* As₆H₄Mg₇O₂₄ (space group P1̄): r2SCAN atomic volume 11 Å³ per atom [experiment: volume 11.18 Å³/atom (293 K, diffraction)]
* Sc5Rh6Cu (space group Immm): r2SCAN atomic volume 16 Å³ per atom
* Mg2HfZn3 (space group P4/mmm): r2SCAN atomic volume 17 Å³ per atom
* AgBiBr₆Fr₂ (space group Fm3̄m): r²SCAN+rVV10 atomic volume 36 Å³ per atom
* ordered Sn₀.₂Ge₀.₈Te₀.₈Se₀.₂ (space group R3m): r²SCAN+rVV10 atomic volume 27 Å³ per atom
* C₂CoPa₂ (space group I4/mmm): r2SCAN atomic volume 15 Å³ per atom
* RhRuSi₂Sr₂ (space group P4̄m2): r2SCAN atomic volume 25 Å³ per atom
* P₄Ta₇ (space group C2/m): r2SCAN atomic volume 16 Å³ per atom
* Br₂Cl₄Cs₂Mn (space group I4/mmm): r²SCAN+U+rVV10 atomic volume 30 Å³ per atom
* Cl₆MnTi (space group P3̄1m): r²SCAN+U+rVV10 atomic volume 25 Å³ per atom
* F₅Mo (space group C2/m): r²SCAN+U+rVV10 atomic volume 13 Å³ per atom [experiment: volume 14.65 Å³/atom (diffraction)]
* C₂GeSbZr₄ (space group P6̄m2): r2SCAN atomic volume 17 Å³ per atom
* CuHfS₂SeTl (space group Cmcm): r2SCAN atomic volume 23 Å³ per atom
* AgSe₄Tl₂V (space group Fddd): r²SCAN+rVV10 atomic volume 27 Å³ per atom
* Ba₂O₆PaPd (space group P4/mmm): r2SCAN atomic volume 16 Å³ per atom
* CaCo₃Si₂ (space group Imma): r2SCAN atomic volume 14 Å³ per atom
* AcHf₂LiN₄ (space group Cmcm): r2SCAN atomic volume 13 Å³ per atom
* GdI₆K₂Tl (space group C2): r²SCAN+rVV10 atomic volume 46 Å³ per atom
* Rb3FeS3 (space group Cmce): r²SCAN+rVV10 atomic volume 30 Å³ per atom
* SrP2O6 (space group P21): r2SCAN atomic volume 14 Å³ per atom [experiment: SrP2O6 (P21/c): volume 13.76 Å³/atom (diffraction)]
* CsSr2OsO5 (space group Immm): r2SCAN atomic volume 16 Å³ per atom
* BaCa₁₁ (space group P6/mmm): r2SCAN atomic volume 46 Å³ per atom
* HfSeTe (space group P2₁/m): r²SCAN+rVV10 atomic volume 29 Å³ per atom
* AlAu₆Zn (space group P6̄m2): r2SCAN atomic volume 17 Å³ per atom
* Ag₂Br₇RbZn₂ (space group R32): r²SCAN+rVV10 atomic volume 42 Å³ per atom
* O₉P₂Ti₂ (space group P1̄): r2SCAN atomic volume 15 Å³ per atom [experiment: volume 14.88 Å³/atom (diffraction)]
* Ag₃Y₂ (space group Fdd2): r2SCAN atomic volume 23 Å³ per atom
* BaCuPuSe₃ (space group Cmcm): r²SCAN+rVV10 atomic volume 26 Å³ per atom
* MgMn₄Nb (space group F4̄3m): r2SCAN atomic volume 15 Å³ per atom
* CaMg₂Rh₂ (space group P4/mbm): r2SCAN atomic volume 18 Å³ per atom
* Bi₂CuNi (space group P3̄m1): r2SCAN atomic volume 20 Å³ per atom
* Ag₂HfS₆Ti₂ (space group P3̄1m): r2SCAN atomic volume 19 Å³ per atom